{"compound": "hexagonal diamond (C)", "method": "DFT-PBE", "mean atomic volume [A^3/atom]": 5.7, "experiment": "volume 5.66 Å³/atom (diffraction)"}
{"compound": "orthorhombic TiNbCu₄Al₂", "space_group": "Pmm2", "method": "PET-OMat-S (machine-learned potential)", "mean atomic volume [A^3/atom]": 14.2}
{"compound": "trigonal CuAlTe₂", "space_group": "P3m1", "system": "at a pressure of 2 GPa", "method": "LDA+U", "mean atomic volume [A^3/atom]": 26.1}
{"compound": "In2NSb", "space_group": "P-4m2", "method": "PET-MAD-S 1.6 (machine-learned potential)", "mean atomic volume [A^3/atom]": 23.7}
{"compound": "rhombohedral GaAlSb₂", "space_group": "R3m", "system": "(0001)-plane biaxial strain: -1%", "method": "PET-MAD-S 1.6 (machine-learned potential)", "mean atomic volume [A^3/atom]": 28.8}
{"compound": "monoclinic KCuH₂O₂", "space_group": "C2", "system": "at a pressure of 10 GPa", "method": "PW91", "mean atomic volume [A^3/atom]": 10.5}
{"compound": "monoclinic Ta₂TiVSi₄", "space_group": "P2/m", "method": "PET-OMat-S (machine-learned potential)", "mean atomic volume [A^3/atom]": 16.3}
{"compound": "CaNi2Ge2", "space_group": "I4/mmm", "method": "DFT-PBEsol", "mean atomic volume [A^3/atom]": 16.1}
{"compound": "hexagonal NiAgCu₂In₂", "space_group": "P6̄m2", "method": "DFT-PBE", "mean atomic volume [A^3/atom]": 16.3}
{"compound": "bcc Ca", "method": "SCAN", "mean atomic volume [A^3/atom]": 43.2, "experiment": "Ca (Fm-3m): volume 43.63 Å³/atom (299 K, diffraction)"}
{"compound": "trigonal InGa₂P₂As", "space_group": "P3m1", "method": "PW91", "mean atomic volume [A^3/atom]": 23.6}
{"compound": "Co6Pd", "space_group": "P-3m1", "method": "DFT-PBEsol", "mean atomic volume [A^3/atom]": 11.1}
{"compound": "hexagonal InAlN₂", "space_group": "P6̄m2", "system": "at a pressure of 8 GPa", "method": "PET-MAD-S 1.6 (machine-learned potential)", "mean atomic volume [A^3/atom]": 12.0}
{"compound": "trigonal In₂GaNAs₂", "space_group": "P3m1", "system": "at a pressure of 4.5 GPa", "method": "DFT (LDA)", "mean atomic volume [A^3/atom]": 20.4}
{"compound": "SnGe2SiO8", "space_group": "C2/m", "system": "-0.5% biaxial strain in the (001) plane", "method": "MS2", "mean atomic volume [A^3/atom]": 9.6}
{"compound": "monoclinic HfSi₃O₈", "space_group": "C2", "method": "CHGNet 0.3.0+D3(BJ) (machine-learned potential)", "mean atomic volume [A^3/atom]": 16.5}